{"compound": "O6Si2Sn", "space_group": "C222", "method": "PBEsol", "cell parameter a [Å]": 5.240, "b-axis lattice constant [Å]": 9.543, "length of lattice vector c [Å]": 5.884, "density [g/cm³]": 3.058, "mean nearest-neighbor separation [Å]": 1.661}
{"compound": "BNiV2", "space_group": "I-4", "method": "PBE", "cell parameter a [Å]": 8.812, "length of lattice vector c [Å]": 4.407}
{"compound": "CInNbSn", "space_group": "P3m1", "system": "at 0.5 gigapascals", "method": "PBE", "cell parameter a [Å]": 3.438, "length of lattice vector c [Å]": 8.024, "density [g/cm³]": 6.843, "mean nearest-neighbor separation [Å]": 2.219}
{"compound": "Hf5N2Sc2Zr", "space_group": "Amm2", "system": "(100) in-plane biaxial strain of -0.75%", "method": "PBEsol", "cell parameter a [Å]": 9.556, "b-axis lattice constant [Å]": 3.141, "length of lattice vector c [Å]": 11.89, "density [g/cm³]": 10.25, "mean nearest-neighbor separation [Å]": 2.349, "shortest Hf nearest-neighbour distance [Å]": 2.157}
{"compound": "Gd5B8Si2", "space_group": "P4/mbm", "method": "PBE+U", "cell parameter a [Å]": 7.293, "length of lattice vector c [Å]": 8.253}
{"compound": "CoFe2Ni", "space_group": "P2/m", "method": "PBEsol", "cell parameter a [Å]": 4.306, "b-axis lattice constant [Å]": 2.459, "length of lattice vector c [Å]": 4.319, "density [g/cm³]": 8.858, "mean nearest-neighbor separation [Å]": 2.459, "conventional-cell β [degrees]": 110.0}
{"compound": "Y3Sc3FeSb2", "space_group": "Amm2", "method": "r²SCAN", "cell parameter a [Å]": 4.071, "b-axis lattice constant [Å]": 13.63, "length of lattice vector c [Å]": 7.927, "density [g/cm³]": 5.290, "mean nearest-neighbor separation [Å]": 2.885, "shortest Fe nearest-neighbour distance [Å]": 2.646}
{"compound": "HfZr2TiO8", "space_group": "Amm2", "method": "r²SCAN", "cell parameter a [Å]": 3.547, "b-axis lattice constant [Å]": 7.070, "length of lattice vector c [Å]": 10.45, "density [g/cm³]": 6.800, "mean nearest-neighbor separation [Å]": 2.000}
{"compound": "AsIn2P", "space_group": "P-4m2", "system": "at 1 gigapascals", "method": "PBE", "cell parameter a [Å]": 4.271, "length of lattice vector c [Å]": 6.032, "density [g/cm³]": 5.064, "mean nearest-neighbor separation [Å]": 2.600, "shortest P nearest-neighbour distance [Å]": 2.585, "first-shell P bond distance (max.) [Å]": 2.585}
{"compound": "Cr2O2Se2Zn", "space_group": "Cm", "system": "FM", "method": "PBEsol", "cell parameter a [Å]": 11.92, "b-axis lattice constant [Å]": 6.450, "length of lattice vector c [Å]": 6.642, "density [g/cm³]": 5.501, "mean nearest-neighbor separation [Å]": 2.072, "conventional-cell β [degrees]": 121.9}
{"compound": "CdCl2-type Cl2Ni", "space_group": "R-3m", "system": "(0001) in-plane biaxial strain of -1%", "method": "PBE+D3(BJ)", "cell parameter a [Å]": 3.414, "length of lattice vector c [Å]": 17.19, "density [g/cm³]": 3.720, "mean nearest-neighbor separation [Å]": 2.375, "shortest Cl nearest-neighbour distance [Å]": 2.375, "first-shell Cl bond distance (max.) [Å]": 2.375, "experimental value": "unstrained Cl2Ni (R-3m): a = 3.483, c = 17.4 Å (diffraction); unstrained Cl2Ni (hexagonal, R-3m): density = 3.55 g/cm³ (298 K)"}
{"compound": "Ti3VO8", "space_group": "P-4m2", "method": "PBE", "cell parameter a [Å]": 3.781, "length of lattice vector c [Å]": 9.620, "density [g/cm³]": 3.894, "mean nearest-neighbor separation [Å]": 1.934, "shortest V nearest-neighbour distance [Å]": 1.923, "first-shell V bond distance (max.) [Å]": 1.950}